Simulation summary

compound; space group; case; theory; calculated smallest direct gap [eV]; measured
MoSTe; -; two-dimensional (2D) nanosheet, isotropic in-plane strain of -1.5%; DFT (PBE); 1.561; -
HfO2 (hafnium oxide); P4_2/nmc, No. 137; -; RPBE; 4.754; HfO2 (monoclinic, P21/c): smallest direct gap = 5.61 eV (powder, 300 K, diffuse reflectance)